Computed values

At the PET-OMat-S+D3(BJ) (machine-learned potential) level, CuPt-ordered InGaP2 (under biaxial strain of -3.6% in the (10-10) plane) shows an energy relative to the unstrained cell of 26.36 meV/atom and a mean in-plane stress, positive in tension of -5.369 GPa.
According to PBE+D3(BJ), magnesium zinc oxide (MgZn3O4) [Amm2, No. 38] (under biaxial strain of -2.4% in the (010) plane) has a volume of 12.3 Å³/atom.
At the PBE+D3 level, NaLiO8Cl2 [Amm2] (+2.4% biaxial strain in the (100) plane, other dimensions held) shows a computed band gap of 5.27 eV.
At the HSEsol level, HfZrS2Se2 [P-3m1] (-2% biaxial strain in the (0001) plane) (remark: doubtful: the step to a band edge, which was taken from another method's bands, may not hold here) shows a computed smallest direct gap of 1.524 eV.
According to HSE06, magnesium cadmium aluminum oxide (MgCdAl4O8) [F-43m, No. 216] has a computed smallest direct gap of 5.336 eV.
According to AM05, barium aluminum silicide (BaAlSi) [P-6m2, No. 187] ((0001) plane strained biaxially by -1.5%, remaining dimensions unchanged) (remark: without LO-TO splitting) has a top optical phonon of 449 cm-1.
According to PET-OMAD-S (machine-learned potential), tetragonal zirconium(IV) oxide (at 4 GPa) has a volume of 10.8 Å³/atom. In the lab, ZrO2 (P42/nmc) at ambient pressure shows a volume of 11.16 Å³/atom (diffraction).
According to MACE-MPA-0+D3(BJ) (machine-learned potential), V2Mo2O11 [R-3m] has a bulk modulus of 46 GPa.